Simulation summary

Task: estimate the PBEsol+DMFT result for the (110) face of Co-Au compound CoAu5 [P4/mmm, tetragonal] (8.1 Å thick film).
Answer: calculated band-gap energy 0.00 eV

Q: What does DFT (LDA) give for magnesium zinc indium oxide (MgZn2In2O6) [Cm, monoclinic]?
A: The atomic volume is 12.4 A^3/atom.

Task: estimate the DFT-HSE06 result for Cd_i[0] in CsCdBr3 (cesium cadmium tribromide) [P6_3/mmc, hexagonal] (30-atom host supercell).
Answer: calculated largest spacing between adjacent energy levels near the Fermi level 2.852 eV and calculated occupied-unoccupied gap 2.852 eV
When undoped CsCdBr3 (P63/mmc) is measured, the optical gap is 4.1 eV (experimental value quoted from earlier work).

Q: What does DFT-PBEsol give for the Ce-Cu-Pt-In compound Ce4Cu3PtIn2 [Amm2, orthorhombic]?
A: The calculated band-gap energy is 0.00 eV.

Task: estimate the vdW-DF-cx result for the (101) face of Sr-Zn compound Sr4Zn [I4/m, tetragonal] (14.9 Å thick film).
Answer: calculated band-gap energy 0.00 eV

Task: estimate the DFT-r2SCAN result for La substituting for Sr in SrCa2Ga2 [P4/mbm] (1 in 6).
Answer: unit-cell edge length a 8.269 Å, unit cell dimension c 4.368 Å, average bond length at the dopant site (4 nearest neighbors) 3.258 Å and volume change per atom -0.730 %

Q: What does DFT-PBEsol give for Mg_Sb (5-fold site) in a sheet of InSb2S4F (1-in-8 replacement) (remark: doubtful)?
A: The work function Φ is 5.76 eV.

Q: What does DFT-r2SCAN give for the (11-20) face of Ir-Co-Ag compound IrCo2Ag [R-3m, rhombohedral] (6.6 Å thick film)?
A: The net magnetic moment μ is 1.07 μB/atom.

Q: What does DFT-PBEsol give for CaZnSbH [R3m, rhombohedral]?
A: The formation energy from the elements is -0.53 eV per atom.

Q: What does DFT-HSE06 give for barium strontium sulfide (Ba2SrS3) [P-3m1, trigonal]?
A: The calculated lowest direct band-gap energy E_dir is 3.424 eV and the hole effective mass (harmonic mean over directions) is 0.571 mₑ.

Q: What does DFT-r2SCAN give for the La-Hf-Pd compound LaHf2Pd9 [P4/mmm, tetragonal]?
A: The unit-cell edge length a is 4.058 Å and the unit cell dimension c is 12.14 Å.

Task: estimate the DFT-r2SCAN result for the U-Pt-In compound U2Pt2In [P4/mbm, tetragonal] (remark: not the ground state).
Answer: calculated band-gap energy 0.00 eV
Experiment gives it a band gap of 0 eV (U3Si2 type, a metal, no gap).

Task: estimate the DFT-PBEsol result for the Rh-Au compound RhAu8 [I4/mmm, tetragonal].
Answer: atomic volume 16.9 A^3/atom

Q: What does PET-OMat-S (machine-learned potential) give for silver phosphide (Ag8P) [I4/mmm, tetragonal] (remark: without LO-TO splitting)?
A: The maximum zone-center phonon frequency (no LO-TO splitting) is 140 cm-1.

Q: What does DFT-r2SCAN give for the (100) face of Ti-Ta-Zn compound Ti2Ta2Zn [Fmmm, orthorhombic] (5.2 Å thick film)?
A: The average nearest-neighbour interatomic distance is 2.672 Å, the slab thickness between the outermost nuclei is 3.618 Å and the min. internuclear distance is 2.656 Å.

Task: estimate the vdW-DF3-opt1 result for the (101) surface of Y3Ge2 [P4/mbm] (7.3 Å film).
Answer: electronic DOS in a window of about ±0.2 eV centered on the Fermi energy 1.001 states/eV per atom

Q: What does MS-PBEl give for the (10-10) face of Sc2C (discandium carbide) [P-3m1, trigonal] (11.4 Å thick film) (remark: doubtful: it includes the strain energy of another functional's geometry)?
A: The γ_surf is 1.56 J/m2.

Q: What does DFT-PBEsol give for Ge_Ga in InGaAsSb [Pmn2_1, orthorhombic] (1-in-8 replacement)?
A: The calculated occupied-unoccupied gap is 0.000 eV.

Q: What does LAK give for the Ta-Nb-Ga compound TaNbGa [Fmm2, orthorhombic]?
A: The calculated band-gap energy is 0.00 eV.

Task: estimate the AM05 result for La5Ir2Sn [Fmmm].
Answer: electronic DOS in a window of about ±0.4 eV centered on the Fermi energy 0.982 states/eV per atom

Q: What does TM give for Sn_Sb in strontium manganese antimonide (SrMn2Sb2) [P-3m1, trigonal] (1-in-12 replacement) (remark: doubtful: it includes the strain energy of another functional's geometry)?
A: The substitution energy E_sub is 0.89 eV.

Task: estimate the revM06 result for Cd_i[0] in CdZn3S2Te2 [Pm, monoclinic] (32-atom host supercell).
Answer: calculated largest spacing between adjacent energy levels near the Fermi level 2.400 eV and calculated occupied-unoccupied gap 2.400 eV

Q: What does OFR2 give for Li_i[0] in ZrSnS3Te [P3m1, trigonal] (24-atom supercell, referenced to the pure elements) (remark: doubtful: it includes the strain energy of another functional's geometry)?
A: The formation energy E_f is -1.55 eV.

Task: estimate the DFT (LDA) result for the (010) face of copper cadmium gallium sulfide (CuCdGaS3) [Cm, monoclinic] (3.8 Å thick film).
Answer: VBM depth below vacuum 5.48 eV

Q: What does HSE03 give for Rh_W[0] (site 1 of 2) in W-Rh-Co compound WRhCo2 [Amm2, orthorhombic] (32-atom host supercell)?
A: The electronic DOS in a window of about ±0.4 eV centered on the Fermi energy is 0.469 states/eV per atom, the spin polarisation near the Fermi level is 5.23 %, the M_tot per cell is 23.89 Bohr magnetons and the largest single-site spin moment (m_max) is 1.917 Bohr magnetons.

Task: estimate the DFT-r2SCAN result for thallium mercury indium chloride (TlHgInCl6) [P312, trigonal].
Answer: B0 20 GPa

Q: What does DFT-PBEsol give for the Mg-Y-Zn-Al compound Mg3Y3Zn2Al [P-62m, hexagonal]?
A: The formation energy from the elements is -0.27 eV per atom.

Q: What does DFT-HSE06 give for Mg_Cu[0] (6-fold site) in Mg-Cu compound MgCu5 [F-43m, cubic] (48-atom host supercell)?
A: The electronic DOS in a window of about ±0.4 eV centered on the Fermi energy is 0.280 states/eV per atom.

Q: What does DFT-r2SCAN give for rubidium magnesium phosphide (RbMgP) [P4/nmm, tetragonal]?
A: The conduction-band effective mass is 0.21 mₑ.

Task: estimate the DFT (LDA) result for the (110) face of Ca-La-Cu compound Ca2LaCu [P4mm, tetragonal] (7.6 Å thick film).
Answer: electronic DOS in a window of about ±0.2 eV centered on the Fermi energy 1.393 states/eV per atom

Q: What does HSE12s+SOC give for the (001) face of La-Pt-Pd compound La2PtPd2 [Immm, orthorhombic] (4.0 Å thick film) (remark: doubtful: it includes the strain energy of another functional's geometry)?
A: The γ_surf is 1.56 J/m2.

Q: What does DFT-HSE06 give for the (110) surface of Rb5Cl4I [C2/m] (13.4 Å film)?
A: The calculated band-gap energy is 4.83 eV.